When LiMg (P-3m1) (periodic 4/4 multilayer) is calculated with DFT (PBEsol), the D(E) averaged from about 0.4 eV below to about 0.4 eV above EF is 0.422 states/eV per atom.

When Ga2NPV4 (P-3m1) (periodic 1/1 multilayer) is calculated with DFT (PBE), the D(E) averaged from about 0.4 eV below to about 0.4 eV above EF is 0.826 states/eV per atom.

We ran DFT (PBE) on theta-tantalum(III) nitride and found that its D(E) averaged from about 0.4 eV below to about 0.4 eV above EF is 0.055 states/eV per atom.

When Co2GeRu2SiZn2 (P-4m2) (periodic 1/1 multilayer) is calculated with DFT (PBE), the D(E) averaged from about 0.4 eV below to about 0.4 eV above EF is 0.451 states/eV per atom.

When GeSiZr (Fdd2) is calculated with RPBE, the D(E) averaged from about 0.4 eV below to about 0.4 eV above EF is 0.342 states/eV per atom.

We ran DFT (r2SCAN) on Au2PdPt (P-6m2) (periodic 1/1 multilayer) and found that its D(E) averaged from about 0.4 eV below to about 0.4 eV above EF is 0.586 states/eV per atom.

We ran DFT (LDA) on AgAuNi2Pd2Sn2 (P3m1) (periodic 1/1 multilayer) and found that its D(E) averaged from about 0.4 eV below to about 0.4 eV above EF is 0.492 states/eV per atom.

When Zr2TaTiSi4 (Pm) (1 + 1 superlattice) is calculated with DFT (PBE), the D(E) averaged from about 0.4 eV below to about 0.4 eV above EF is 0.411 states/eV per atom.

We ran DFT (LDA) on BSi2Ti6 (P-62m) and found that its D(E) averaged from about 0.4 eV below to about 0.4 eV above EF is 0.740 states/eV per atom.

When CNZr2 (C2/m) is calculated with DFT (PBE), the D(E) averaged from about 0.4 eV below to about 0.4 eV above EF is 0.258 states/eV per atom.

When LiAgF (P2/m) (1 + 1 superlattice) is calculated with SCAN, the D(E) averaged from about 0.4 eV below to about 0.4 eV above EF is 0.087 states/eV per atom.

We ran DFT (PBE) on V2TaNbO8 (P-4m2) (1 + 1 superlattice) and found that its D(E) averaged from about 0.4 eV below to about 0.4 eV above EF is 0.452 states/eV per atom, its spin polarisation near the Fermi level is 89.28 % and its largest local spin magnetic moment μ_spin is 1.980 μ_B.

We ran DFT (r2SCAN) on NbMoSe2S2 (P-6m2) (2 + 2 superlattice) (remark: doubtful) and found that its D(E) averaged from about 0.4 eV below to about 0.4 eV above EF is 0.411 states/eV per atom.

When CoPdNi2 (P2/m) is calculated with DFT (PBEsol), the D(E) averaged from about 0.4 eV below to about 0.4 eV above EF is 1.346 states/eV per atom, the spin polarisation near the Fermi level is -69.55 % and the largest local spin magnetic moment μ_spin is 1.778 μ_B.

We ran SCAN on ThBi3 (Pm-3m) and found that its D(E) averaged from about 0.4 eV below to about 0.4 eV above EF is 0.489 states/eV per atom.

When CNNbZr (Pmm2) (periodic 2/2 multilayer) is calculated with DFT (PBE), the D(E) averaged from about 0.4 eV below to about 0.4 eV above EF is 0.350 states/eV per atom.

We ran TPSS on HfMoN2 (P-6m2) and found that its D(E) averaged from about 0.4 eV below to about 0.4 eV above EF is 0.283 states/eV per atom.

When AgLi2Mg (P4/mmm) (periodic 1/1 multilayer) is calculated with DFT (LDA), the D(E) averaged from about 0.4 eV below to about 0.4 eV above EF is 0.352 states/eV per atom.

When Co2NiPtCu4 (P4mm) (1 + 1 superlattice) is calculated with SCAN, the D(E) averaged from about 0.4 eV below to about 0.4 eV above EF is 0.608 states/eV per atom, the spin polarisation near the Fermi level is -44.55 % and the largest local spin magnetic moment μ_spin is 2.023 μ_B.

We ran PBE+D3(BJ) on germanium(IV) selenide (GeSe2) (P-3m1) and found that its D(E) averaged from about 0.4 eV below to about 0.4 eV above EF is 0.304 states/eV per atom.

We ran MS2 on PS2SbTa2 (Cm) (remark: doubtful: the average over energy may be far from the value at the Fermi level itself, and can even change the other way) and found that its D(E) averaged from about 0.4 eV below to about 0.4 eV above EF is 0.349 states/eV per atom.

We ran DFT (PBEsol) on CNbSSb (Imm2) and found that its D(E) averaged from about 0.4 eV below to about 0.4 eV above EF is 0.337 states/eV per atom.

When InMnO3 (P63/mmc) is calculated with RPBE (remark: not the ground state), the D(E) averaged from about 0.4 eV below to about 0.4 eV above EF is 0.161 states/eV per atom, the spin polarisation near the Fermi level is 23.76 % and the largest local spin magnetic moment μ_spin is 3.540 μ_B. Experiment gives InMnO3 (hexagonal manganite, P63cm) an ordered moment of 3.25 μB (for Mn, 1.5 K, neutron powder diffraction).

We ran rev-vdW-DF2 on Mn2S2TeSe (Pm) (1 + 1 superlattice) and found that its D(E) averaged from about 0.4 eV below to about 0.4 eV above EF is 0.538 states/eV per atom, its spin polarisation near the Fermi level is -24.54 % and its largest local spin magnetic moment μ_spin is 2.695 μ_B.

We ran DFT (r2SCAN) on MoWN2 (P3m1) (2 + 2 superlattice) and found that its D(E) averaged from about 0.4 eV below to about 0.4 eV above EF is 0.340 states/eV per atom.

We ran SCAN on AlAsScTa (Pm) and found that its D(E) averaged from about 0.4 eV below to about 0.4 eV above EF is 0.328 states/eV per atom.

When Pb4C2SiGe (Pm) (1 + 1 superlattice) is calculated with DFT (PBE), the D(E) averaged from about 0.4 eV below to about 0.4 eV above EF is 0.248 states/eV per atom.

When FeCoPdNi (Pmmm) is calculated with r²SCAN+rVV10, the D(E) averaged from about 0.4 eV below to about 0.4 eV above EF is 0.509 states/eV per atom, the spin polarisation near the Fermi level is -49.41 % and the largest local spin magnetic moment μ_spin is 3.121 μ_B.

When Ag2BiLi4Sb (P4/mmm) (periodic 1/1 multilayer) is calculated with DFT (PBE) (remark: doubtful: the cells may differ in a second way, such as a distortion that only some of them made, so their differences needn't come from the stated change), the D(E) averaged from about 0.4 eV below to about 0.4 eV above EF is 0.191 states/eV per atom.

We ran DFT (PBEsol) on BaO3Ta (Pm-3m) (remark: doubtful) and found that its D(E) averaged from about 0.4 eV below to about 0.4 eV above EF is 0.226 states/eV per atom.

We ran DFT (PBE) on AuMgNiZn (P4/mmm) (periodic 2/2 multilayer) and found that its D(E) averaged from about 0.4 eV below to about 0.4 eV above EF is 0.420 states/eV per atom.

When CuRuRhNiAl4 (Pmm2) (1 + 1 superlattice) is calculated with WC, the D(E) averaged from about 0.4 eV below to about 0.4 eV above EF is 0.429 states/eV per atom.